At the r2SCAN0+SOC level, rhombohedral Fe3P2Ti2 (space group R3m, rhombohedral) shows a calculated electronic band gap of 2.78 eV.
According to DFT (r2SCAN), rhombohedral AsAuBa2 (space group R-3m, rhombohedral) (remark: doubtful) has a directional harmonic mean hole mass ⟨1/m_h*⟩⁻¹ of 1.171 m_0.
At the PET-MAD-S 1.6 (machine-learned potential) level, monoclinic As3Cd2Ge2P (space group C2, monoclinic) shows a bulk modulus K of 64 GPa.
At the OFR2 level, Zn3SeTe2 (space group P3m1) shows an electron band mass of 0.12 m_0.
According to PET-MAD-S 1.6+D3(BJ) (machine-learned potential), monoclinic BrFI2 (space group C2/m, monoclinic) has a ΔH_f of -0.66 eV/atom.
At the DFT (PBEsol) level, tetragonal Ca4Ga4O13Sc2 (space group I-42m, tetragonal) shows a transverse acoustic velocity v_T in polycrystalline form of 2.650 km/s and a Debye temperature (elastic) of 350.8 K.
According to DFT (LDA), rock-salt titanium nitride ((111)-plane biaxial strain: -2%) has a V/N of 8.8 Å3/atom. Measurements on unstrained TiN (Fm-3m) find a volume of 9.49 Å³/atom (diffraction).
At the DFT (r2SCAN) level, trigonal C4GeHf2Ti (space group P3m1, trigonal) (lattice parameters set to Hf2TiSiC4 values) shows an average nearest-neighbor distance of 2.041 Å and an average nearest-neighbor distance at the 4-coordinate Ge site of 2.048 Å.
At the DD-RSH-CAM level, cubic AsCs2F6Na (space group Fm-3m, cubic) shows a calculated E_g (direct) of 8.484 eV.
According to PET-OMAD-S (machine-learned potential), orthorhombic AsB4P2Sb (space group Pmm2, orthorhombic) has a lowest zone-centre optic mode frequency (negative when imaginary) of 122.7 cm^-1, a lattice thermal conductivity at 300 K, averaged over x, y and z of 154.1 W/(m·K) and a mean κ_lat of the monoisotopic crystal at T = 300 K of 176.8 W/(m·K).
According to rMS-RPBEl, tetragonal Al2AuNb (space group P4/mmm, tetragonal) ((100)-plane biaxial strain: -2%) has a calculated electronic band gap of 0.00 eV.
At the DFT (LDA) level, hexagonal La2O6ScY (space group P-6m2, hexagonal) shows a transverse acoustic velocity v_T in polycrystalline form of 2.991 km/s and a Debye temperature (elastic) of 375.7 K.
According to HSE06+D3(BJ), MoSTe (space group Cm) (+3% uniaxial strain along [010]) has a calculated E_g (direct) of 1.495 eV, a strain energy of 9.603 meV atom⁻¹ and a uniaxial stress (tension positive) of 4.950 GPa.
According to DFT (PBEsol), triclinic O7Sb4 (space group P-1, triclinic) has a lowest zone-centre optic mode frequency (negative when imaginary) of 51.11 cm^-1, an average high-frequency dielectric constant of 5.558 and a mean long-wavelength refractive index of 2.357.
According to hybrid DFT (HSE06), rhombohedral Co3GaSc2 (space group R-3m, rhombohedral) (uniaxial [1-100] strain of +0.5%) has a calculated electronic band gap of 0.00 eV.
At the r2SCAN+rVV10 level, hexagonal GeNTi2 (space group P6_3/mmc, hexagonal) shows a DOS within ~0.2 eV of E_F of 0.488 states/eV per atom.
According to rev-vdW-DF2, trigonal Ga2Mg2S3Te2 (space group P-3m1, trigonal) has a directional harmonic mean hole mass ⟨1/m_h*⟩⁻¹ of 0.254 m_0, a G_H of 21.61 GPa, a polycrystalline Young's modulus (Hill) of 53.93 GPa, a single-crystal elastic constant C11 of 87.44 GPa and a single-crystal elastic constant C12 of 30.02 GPa.
According to DFT (PBEsol), cubic Nb3Ni (space group Pm-3n, cubic) (remark: without LO-TO splitting) has a highest-frequency Γ mode without LO–TO splitting of 276 cm^-1.
According to hybrid DFT (HSE06), tetragonal Al3AsSb2 (space group P-4m2, tetragonal) (lattice parameters set to Ga3AsSb2 values) has a calculated E_g (direct) of 1.399 eV.
According to DFT (r2SCAN), tetragonal CaLi2Pt (space group P4/mmm, tetragonal) has a theoretical density of 5.324 g/cm³, an average nearest-neighbor distance of 2.875 Å, a cell length a of 4.066 Å, a lattice parameter c of 4.698 Å and an average nearest-neighbor distance at the 12-coordinate Li site of 3.029 Å.
According to PET-OMAD-S (machine-learned potential), tetragonal InNSc2Y (space group P4/mmm, tetragonal) (uniaxial [110] strain of +0.75%) has a V/N of 18.8 Å3/atom.
According to DFT (PBEsol), Y3LuGa4 (space group Cm) has a DOS within ~0.4 eV of E_F of 0.790 states/eV per atom, a G_H of 46.31 GPa, a polycrystalline Young's modulus (Hill) of 115.1 GPa, a highest Gamma-point phonon wavenumber of the calculated cell of 208.0 cm^-1, a Poisson's ratio from the Hill-averaged bulk and shear moduli of 0.243 and a polycrystalline P-wave velocity of 4.552 km/s.
At the PBEsol+DMFT level, cubic AuNi3 (space group Pm-3m, cubic) (lattice parameters set to AuCu3 values) shows a highest long-lived on-site d-electron moment in the paramagnetic (PM) phase of 0.463 μB, a largest unscreened (instantaneous) d-shell local moment of 1.036 μB and a m*/m_band of 3.113.
According to DFT (LDA), orthorhombic GaH4InK2 (space group Amm2, orthorhombic) has a V/N of 18.0 Å3/atom.